- rhombohedral Li2TaNbO6 [R3, No. 146]: GGA-PBE bulk modulus B 113 GPa
- tetragonal NiFe [P4mm, No. 99], (110) surface, 7.1 Å slab: RPBE (remark: doubtful: it includes the strain energy of another functional's geometry) surface formation energy 2.42 J m-2
- rhombohedral Hg5STe4 [R3m, No. 160]: PET-OMat-S (machine-learned potential) enthalpy of formation -0.13 eV atom⁻¹
- cubic In4SbAs3 [P-43m, No. 215]: GGA-PBE calculated band gap Eg 0.00 eV
- tetragonal Ba2HfPbO6 [P4/mmm, No. 123]: GGA-PBE mean atomic volume 15.6 Å³/atom
- RuNiAl3 [I4mm], (110) surface, 6.5 Å film: r²SCAN DOS within ~0.2 eV of EF 0.404 states/eV per atom
- ZrTiSn2S4Se4, 2D sheet: r²SCAN mixing energy relative to isostructural TiSnS2Se2 and ZrSnS2Se2 sheets 2.963 meV per atom
- K2ClBr [P4/mmm], (110) surface, 9.8 Å film: HSE06@PBE CBM depth below vacuum 1.29 eV
- Ge3Si [P3m1], As substituting for Si (site 3 of 3), 1 in 9: GGA-PBEsol (remark: doubtful) net magnetic moment of the simulation cell (spin only) 0.000 μB, largest single-site spin moment (m_max) 0.000 μB
- triclinic Zn6Se3Te2S [P1, No. 1]: HSEsol (remark: doubtful: it includes the strain energy of another functional's geometry) mixing enthalpy with respect to P2 Zn2SeTe and P2 Zn2SeS 12.09 meV per atom
- ReO3-type scandium trifluoride: GGA-PBE (remark: doubtful) CBM effective mass 1.62 m_0
- rhombohedral ZnHfSb2 [R3m, No. 160], (11-20) surface, 4.5 Å slab: HSE06@PBE CBM depth below vacuum 4.07 eV
- PbSbAsO6 [P-31c]: GGA-PBEsol CBM effective mass 0.37 m_0
- 1T-SnSe2 [P-3m1], sheet, 3 layers: HSEsol CBM depth below vacuum 5.26 eV; vs observed: SnSe2 (P-3m1): electron affinity = 5.18 eV (n-type)
- orthorhombic Ti3Co2PtGeSi2 [Amm2, No. 38]: r²SCAN (remark: doubtful: it includes the strain energy of another functional's geometry) enthalpy of formation -0.76 eV atom⁻¹
- monoclinic Cs4BiNbBr4Cl8 [C2/m, No. 12]: GGA-PBE mass per unit volume 3.400 g/cm3, mean NN distance 2.809 angstrom, lattice parameter a 13.68 angstrom, b 7.876 angstrom, lattice parameter c 13.74 angstrom, angle between the a and c axes of the conventional cell 108.6 deg
- trigonal CaMg2Sb2 [P-3m1, No. 164], (10-11) surface, 14.2 Å slab: PBE+D3 IP 4.89 eV
- Ti4CN3 [Pm-3m]: DFT-LDA mean atomic volume 9.2 Å³/atom
- Y2Te2Se, antimony incorporated on the tellurium sublattice (SbTe) in a sheet, 1-in-14 replacement: HSE03 calculated largest gap near EF 0.437 eV, calculated gap between the highest occupied and lowest unoccupied levels 0.254 eV
- tetragonal AlGa2As3 [I-4m2, No. 119], neutral gallium antisite on the aluminum site (GaAl), relative to the pure elements, supercell of 54 atoms: r²SCAN (remark: doubtful: it includes the strain energy of another functional's geometry) formation energy 0.36 eV
- trigonal Ga2AlPAs2 [P3m1, No. 156], (11-20) surface, 7.9 Å slab: GGA-PBEsol CBM depth below vacuum 4.21 eV
- cubic GaAl3N4 [P-43m, No. 215], sulfur incorporated on the nitrogen sublattice (SN), 1-in-16 replacement: PBE+D3 calculated largest gap near EF 2.538 eV, calculated gap between the highest occupied and lowest unoccupied levels 0.000 eV; vs observed: GaAl3N4 (alloy, P63mc): band gap = 5.2 eV (film, doped, 295 K, photoluminescence)
- trigonal Sn4Pt4S4SbSe11 [P3m1, No. 156]: PBE+D3(BJ) lattice parameter a 7.635 angstrom, lattice parameter c 10.34 angstrom
- hexagonal Laves phase CaMg2, (10-10) surface, 10.8 Å slab: GGA-PBEsol mean NN distance 3.206 angstrom, separation of the film's two opposite outermost atomic planes 9.076 angstrom, shortest interatomic distance d_min 3.044 angstrom